Simulation summary

Formula; Symmetry; observed; Functional; Result
Ba1 Cu1 S3 Sc1; Cmcm; optical gap 2.06 eV (at an unstated temperature, by diffuse reflectance, on a powder); an optimally tuned hybrid with spin-orbit coupling; calculated electronic band gap 2.2 eV
MoSi2O6; C2/c; -; r2SCAN+U; "thermal-conductivity-weighted median phonon mean free path Λ_50 at 300 K (Boltzmann transport, r2SCAN with Hubbard U) 10.0 nm; four-phonon contribution to the total scattering rate of heat-carrying phonons at 300 K (BTE, r2SCAN+U) 14.2 %"